PBEsol run on cinnabar-type cadmium telluride, (10-10) facet, 9.1 Å film finished: electron affinity χ = 4.41 eV; vs observed: CdTe (F-43m): electron affinity 4.28 eV
r²SCAN run on S1 Se1 Sn1 [Imma, no. 74], (110) facet, 10.6 Å film finished: electron affinity χ = 5.20 eV
r2SCAN+rVV10 run on thorium oxyselenide (ThOSe) [P4/nmm, no. 129], (100) facet, 8.0 Å film finished: electron affinity χ = 2.73 eV
r²SCAN run on La1 Na1 O1 Se1 [R3m, no. 160], (11-20) facet, 12.0 Å film finished: electron affinity χ = 2.03 eV